Calculated properties

r2SCAN+rVV10 run on orthorhombic Pd3Ag5 [No. 65] finished: V/N = 16.0 A^3/atom
HSE run on hexagonal ZrMoN2 [No. 194], temperature: 300 finished: fractional four-phonon scattering rate Γ4/Γ_tot of heat-carrying phonons at 300 K from the HSE06 Boltzmann transport equation (BTE) = 3.8 %, HSE06 BTE mean free path Λ50 at 50% thermal conductivity accumulation at 300 K = 86.9 nm
r²SCAN run on tetragonal Cu2CdSiS4(0 0 1) surface [No. 121] finished: surface formation energy = 0.39 J/m2
r2SCAN, with independent particles run on rhombohedral LiPb3O6 [No. 146] finished: imaginary part of the film's refractive index at 248 nm = 0.96, refractive index n of the film at 248 nm = 1.97
r2SCAN+rVV10 run on rhombohedral CuGeAsSe [No. 160] finished: density ρ = 5.61 g/cm^3, decomposition energy (negative if stable) = -4 meV atom⁻¹, atomization energy per atom = 3.67 eV/atom, density of states at the Fermi level = 0.12 per eV per atom
r²SCAN run on Cs2VCl6 [Fm-3m] finished: ΔEf = -1.91 eV/atom
r2SCAN+rVV10 run on hexagonal Ca3As2P [No. 189] finished: total magnetic moment per atom = 0.00 μB/atom
r²SCAN run on monoclinic lead selenate finished: ΔEf = -1.04 eV/atom [measured: formation enthalpy = -609.2 kJ/mol, or -1.052 eV/atom (298 K)]
r²SCAN run on La2SbS5 [Pbam], (111) surface finished: surface formation energy = 0.57 J/m2
r²SCAN run on tetragonal RhCu8 [No. 139] finished: r2SCAN square-wire resistivity ρ (w = 8 nm, T = 300 K, any SOC correction included) = 10.6 μΩ·cm, electron Drude lifetime τD at T = 300 K from r2SCAN, with spin–orbit correction if any = 31.3 fs, resistivity due to phonon scattering at 77 K, calculated with Ziman's formula = 0.68 μΩ·cm, Drude plasma frequency from r2SCAN, SOC-corrected where applicable = 5.89 eV, r2SCAN phonon-limited temperature coefficient of resistivity α at 300 K with any correction for spin-orbit coupling = 0.364 % per K, resistivity anisotropy ρ_max/ρ_min (r2SCAN, with any spin-orbit correction) = 1.07
r²SCAN run on orthorhombic (NO2)PtF6 [No. 65] finished: first peak position above the first inflection point = 0.5 eV
GGA-PBEsol run on Ga3O3N [R-3m] finished: K0 = 202 GPa
r²SCAN run on Cu3ScS3 [R-3] finished: high-frequency relative permittivity = 10.50, lowest optical phonon frequency ω_opt(Γ) = 79 cm-1, highest phonon frequency at Γ with the non-analytical term correction = 340 cm-1, mean wavenumber of the polar vibrational modes = 200 cm-1
r²SCAN run on MgB6 [Pm-3m] finished: V/N = 9.8 A^3/atom
r²SCAN run on orthorhombic Ho2Ga3Si [No. 25] finished: V/N = 19.7 A^3/atom
r²SCAN run on tetragonal Sc5SiS4 [No. 87] finished: highest Γ-point phonon frequency without LO–TO splitting = 390 cm-1
HSE06+D3 run on ScInS3 [Cmc21] finished: calculated VBM–CBM gap = 2.00 eV
r²SCAN run on tetragonal W3B2 [No. 141] finished: V/N = 11.5 A^3/atom
HSE run on monoclinic SrGa4O7 [No. 15] finished: calculated VBM–CBM gap = 4.35 eV
r2SCAN+rVV10 run on monoclinic Ag2CdSnSeS3(0 1 0) surface [No. 8] (remark: perhaps lowered by a distortion) finished: surface formation energy = 0.57 J/m2
r2SCAN+rVV10 run on tetragonal ordered Mg0.2Cd0.8Te [No. 82] finished: density ρ = 5.38 g/cm^3, decomposition energy (negative if stable) = 2 meV atom⁻¹, atomization energy per atom = 2.58 eV/atom
HSE run on zincblende aluminum phosphide finished: V/N = 20.6 A^3/atom
r²SCAN run on tetragonal VFeCo4Ga2 [No. 123] finished: highest magnetic moment on any atom = 3.09 Bohr magnetons, magnetisation μ0M = 0.00 T, absolute DOS spin polarization at EF = 0.00 %, energetic preference for ferromagnetism over the lowest-lying alternative ordering = -14 meV per magnetic atom
derived from AMSET without the carriers' screening of phonons (r2SCAN's bands fitted to HSE06's, with spin-orbit coupling), and from the phonons' Boltzmann equation (r2SCAN) run on tetragonal BeZnSi2As4 [No. 82] finished: ZT_max (n-type, T = 600 K, κph scaled from 300 K) = 0.18
r2SCAN, with independent particles run on trigonal tin ditelluride [No. 164] finished: imaginary part of the film's refractive index at 365 nm = 2.88, refractive index n of the film at 365 nm = 1.61
r²SCAN run on orthorhombic HfNiP [No. 62] finished: ΔEf = -1.12 eV/atom
r2SCAN, from the Fermi surface run on tetragonal Zr2Nb2Rh [No. 139] finished: average unscreened plasma frequency = 4.58 eV
r²SCAN run on orthorhombic Pt5Ga3 [No. 65] finished: V/N = 14.9 A^3/atom [measured: volume = 14.74 Å³/atom (diffraction)]
r2SCANh run on GaSiO3 [C2/c] finished: high-frequency relative permittivity = 2.65, lowest optical phonon frequency ω_opt(Γ) = 73 cm-1, highest phonon frequency at Γ with the non-analytical term correction = 1222 cm-1
r2SCAN+rVV10 run on hexagonal Cs6ScS4 [No. 186] finished: modulus of rigidity (G) = 9 GPa, E-modulus = 22 GPa
r²SCAN run on tetragonal Sn5SbTe4 [No. 139] finished: Ep,mid/Ep,max of the three principal plasma energies = 1, total solar absorptance of a smooth, flat surface = 29 %, daylight transmittance at a film thickness of 200 nm = 0.00 %, −ε′/ε″ (555 nm) = 0.75, R at 555 nm = 73 %, absolute reflectance anisotropy between polarizations at 555 nm = 2 points
HSE run on orthorhombic calcium orthostannate [No. 55] finished: calculated VBM–CBM gap = 4.49 eV [measured: band gap = 5.05 eV]